Computed values

r²SCAN run on monoclinic Sc3Y2Al3N8 (Cm), -2.4% biaxial strain in the (010) plane finished: calculated band gap = 1.2 eV
HSE06 run on trigonal InAlSb2 (P3m1) finished: calculated band gap = 0.7 eV
PBEsol run on orthorhombic W3Mo2 (Fmmm), +1% biaxial strain in the (001) plane finished: calculated band gap = 0.0 eV
HSE06@PBE run on 3R-WS2 (R3m), -2% biaxial strain in the (10-10) plane finished: calculated band gap = 1.2 eV; vs lab value: unstrained WS2 (3R, R3m): optical gap 2.07 eV
GW (G0W0@LDA) run on hexagonal WMoS4 (P-6m2) finished: calculated band gap = 1.3 eV; vs lab value: WMoS4 (alloy, P63/mmc): band gap 1.4 eV (photoluminescence at ambient conditions)
GLLB-SC run on hexagonal LiI finished: calculated band gap = 7.4 eV; vs lab value: LiI (P63mc): optical gap 6.12 eV (film, exciton spectrum)
LDA run on 2H-AgGaO2 (P63/mmc) finished: calculated band gap = 0.7 eV; vs lab value: AgGaO2 (β, cristobalite type): band gap 2.18 eV
revPBE run on tetragonal La2ScAlO6 (I4/m), +1.6% biaxial strain in the (001) plane finished: calculated band gap = 3.8 eV
rSCAN run on orthorhombic OsB2 (Pmmn) finished: calculated band gap = 0.0 eV; vs lab value: band gap 0 eV (a metal, no gap)
HSE06 run on wurtzite GaAs (P63mc), on the lattice of AlAs finished: calculated band gap = 1.1 eV; vs lab value: unstrained GaAs (phase not stated): band gap 1.4 eV (direct, absorption edge)
HSE06@PBE run on monoclinic Mg2GeSiN4 (Pc), at 5 GPa finished: calculated band gap = 5.1 eV
PBE0 run on InN finished: calculated band gap = 1.2 eV; vs lab value: band gap 0.7 eV (photoluminescence)
HSE06@PBE run on rhombohedral K2NbBiO6 (R3) finished: calculated band gap = 2.6 eV
PW91 run on zinc-blende CdS (F-43m), +1.5% uniaxial strain along [001] finished: calculated band gap = 0.9 eV; vs lab value: unstrained CdS (sphalerite, F-43m): band gap 2.42 eV (298 K)
PBE run on rhombohedral BaAl2HfO6 (R32), at 12 GPa finished: calculated band gap = 3.3 eV
HSE06@PBE run on orthorhombic Na2ZnPbO4 (C2221) finished: calculated band gap = 2.3 eV
HSE06 run on trigonal YAlBN3 (P-3m1) finished: calculated band gap = 0.0 eV
PBE0+D3(BJ) run on cubic ScInN2 (Fd-3m) finished: calculated band gap = 3.6 eV
rSCAN run on Nb3CN2 (C2/m) finished: calculated band gap = 0.0 eV
PBEsol run on rhombohedral Mg2Sn2As3 (R3m), -3% biaxial strain in the (10-10) plane, other dimensions held finished: calculated band gap = 0.0 eV
HSE06 run on rhombohedral CsO3Cl (R3m) finished: calculated band gap = 7.1 eV
HSE06@PBE run on rhombohedral Li2ZrSO6 (R3) finished: calculated band gap = 4.9 eV
r²SCAN run on orthorhombic RuMo3Si8 (Cmmm), +2% uniaxial strain along [010], other dimensions held finished: calculated band gap = 0.0 eV
GLLB-SC run on cubic Y4MgZnSe8 (F-43m) finished: calculated band gap = 1.8 eV